Computed values

r²SCAN gives SrGeO3 in P212121 a mean atomic volume of 15.0 Å^3/atom. In the lab, SrGeO3 (C2/c) shows a volume of 15.91 Å³/atom (293 K, diffraction).